Computed values

Hf5GaGe3 in P63/mcm, compare: mixture
functional: DFT-LDA
volume in the local-density approximation: 17.39 Å^3/atom
formation energy in the local density approximation: -0.724 eV atom⁻¹

LaCo2Ga8 in Pbam, compare: mixture
functional: DFT-LDA
volume in the local-density approximation: 15.43 Å^3/atom
formation energy in the local density approximation: -0.458 eV atom⁻¹

SrYS₂ in R3̄m, rhombohedral, compare: mixture
functional: DFT-LDA
volume in the local-density approximation: 22.27 Å^3/atom
formation energy in the local density approximation: -2.238 eV atom⁻¹

YPd₂Bi in Fm3̄m, cubic, compare: mixture
functional: DFT-LDA
volume in the local-density approximation: 19.36 Å^3/atom
formation energy in the local density approximation: -0.767 eV atom⁻¹

Heusler Cu2ZrAl in Fm-3m, compare: elements
functional: DFT-LDA
volume in the local-density approximation: 14.27 Å^3/atom
formation energy in the local density approximation: -0.384 eV atom⁻¹

Ni7Cd2B7 in Cmcm, compare: mixture
functional: DFT-LDA
volume in the local-density approximation: 9.06 Å^3/atom
formation energy in the local density approximation: -0.244 eV atom⁻¹

KVO₂(OH)₂ in Fdd2, orthorhombic, compare: mixture
functional: DFT-LDA
volume in the local-density approximation: 12.20 Å^3/atom
formation energy in the local density approximation: -2.086 eV atom⁻¹

Pt2In3 in P-3m1, compare: mixture
functional: DFT-LDA
volume in the local-density approximation: 19.30 Å^3/atom
formation energy in the local density approximation: -0.505 eV atom⁻¹

Ti₃Ta₂Ga₂C₄ in R3̄m, rhombohedral, compare: mixture
functional: DFT-LDA
volume in the local-density approximation: 12.13 Å^3/atom
formation energy in the local density approximation: -0.770 eV atom⁻¹

YTi6Rh3 in Cmcm, compare: mixture
functional: DFT-LDA
volume in the local-density approximation: 16.14 Å^3/atom
formation energy in the local density approximation: -0.547 eV atom⁻¹

Sr₃PO₄N in Fmm2, orthorhombic, compare: mixture
functional: DFT-LDA
volume in the local-density approximation: 13.48 Å^3/atom
formation energy in the local density approximation: -2.805 eV atom⁻¹

LiMgPtSb in F4̄3m, cubic, compare: mixture
functional: DFT-LDA
volume in the local-density approximation: 16.36 Å^3/atom
formation energy in the local density approximation: -0.649 eV atom⁻¹

NaMoO₂(PO₄) in Fddd, orthorhombic, compare: structure
functional: DFT-LDA
volume in the local-density approximation: 13.98 Å^3/atom
formation energy in the local density approximation: -2.368 eV atom⁻¹
expt.: NaMoO2(PO4) (P21/c): volume 12.76 Å³/atom (diffraction)

Bi2GeTe4 in R-3m, compare: mixture
functional: DFT-LDA
volume in the local-density approximation: 30.51 Å^3/atom
formation energy in the local density approximation: -0.172 eV atom⁻¹
expt.: volume 29.61 Å³/atom (diffraction), formation enthalpy -114 kJ/mol

Sr₅La₇Cu₁₂O₃₆ in C2, monoclinic, compare: mixture
functional: DFT-LDA
volume in the local-density approximation: 10.75 Å^3/atom
formation energy in the local density approximation: -2.099 eV atom⁻¹

Dy₆Ni₁₆Si₇ in Fm3̄m, cubic, compare: mixture
functional: DFT-LDA
remark: 4f levels left out
volume in the local-density approximation: 13.08 Å^3/atom
formation energy in the local density approximation: -0.756 eV atom⁻¹